First-principles data

Compound & Symmetry & System & Functional & Computed electronic band gap [eV] & experiment \\
\hline
tetragonal SrBeSiO4 & I-4, no. 82 & - & HSE06 & 6.87 & - \\
orthorhombic SiS2 (silicon(IV) sulfide) & Pnma, no. 62 & - & HSEsol & 2.79 & - \\
trigonal Mg2Ir3Ga & P-3m1, no. 164 & - & r²SCAN & 0.00 & - \\
rhombohedral Sr2NI (strontium nitride iodide) & R-3m, no. 166 & - & HSE06 & 2.77 & - \\
orthorhombic K2CuNbSe4 & Fddd, no. 70 & - & r²SCAN+rVV10 & 1.86 & - \\
NaSnN & P63mc & - & HSE06 & 1.75 & - \\
trigonal SnO (tin(II) oxide) & P31c, no. 159 & - & GGA-PBE & 1.82 & SnO (P4/nmm): band gap = 0.7 eV \\
monoclinic RbLuHfO4 & P2/c, no. 13 & - & HSE06 & 5.20 & - \\
triclinic PI5Cl3 & P-1, no. 2 & - & r²SCAN+D4 & 1.46 & - \\
tetragonal UNSe & P4/nmm, no. 129 & - & r²SCAN+rVV10 & 0.00 & - \\
cubic KMgP & P213, no. 198 & - & HSEsol & 1.79 & - \\
trigonal RbScHf2O6 & P3m1, no. 156 & - & HSE06 & 5.31 & - \\
tetragonal Cd3SiO5 (cadmium oxyorthosilicate) & P4/nmm, no. 129 & - & HSE06 & 2.52 & - \\
orthorhombic SiCl3F & Pnma, no. 62 & - & r²SCAN+D4 & 6.55 & - \\
cubic Cs3As (tricesium arsenide) & Pm-3m, no. 221 & - & r²SCAN+rVV10 & 0.00 & - \\
monoclinic TlSr2TaO6 & P21/c, no. 14 & - & r²SCAN & 2.80 & - \\
tetragonal ordered In0.5Al0.5F2 & P4/mbm, no. 127 & - & HSE06 & 3.71 & - \\
tetragonal Ca(BH4)2 (calcium tetrahydroborate) & P-42m, no. 111 & - & HSE06 & 6.37 & - \\
orthorhombic Mg2SiS4 & Pmn21, no. 31 & - & r²SCAN & 3.94 & - \\
monoclinic Rb2Nb3Tc3Te6 & Pm, no. 6 & - & HSE06 & 0.15 & - \\
Lu3TaO7 & C2221 & - & r²SCANh & 4.79 & - \\
orthorhombic CsPaSe3 & Cmcm, no. 63 & - & HSE06 & 2.05 & - \\
GaCl3 & C2/m & - & HSE06 & 5.64 & - \\
In2ZrBr6 & P21/c & - & HSE06 & 2.58 & - \\
trigonal CuAlP2Se6 & P-31c, no. 163 & start: r²SCAN & GW (G0W0@r²SCAN) & 1.39 & - \\
monoclinic Ba4S3Cl2 & C2/m, no. 12 & - & HSE06 & 3.67 & - \\
tetragonal IrPtCu2Zn4 & P4/mmm, no. 123 & - & r²SCAN & 0.00 & - \\
triclinic Hg3O2Cl & P-1, no. 2 & - & r²SCAN+D4 & 1.28 & - \\
tetragonal Mg3GeSe4 & I4/mmm, no. 139 & - & DD-RSH-CAM with spin-orbit coupling & 0.66 & - \\
triclinic Mg3Sn2P4Po & P1, no. 1 & - & r²SCANh & 1.93 & - \\
MgNiH4 & Cmcm & - & r²SCAN & 0.00 & - \\
monoclinic KAuTe2 & C2/m, no. 12 & - & HSE06 & 0.81 & - \\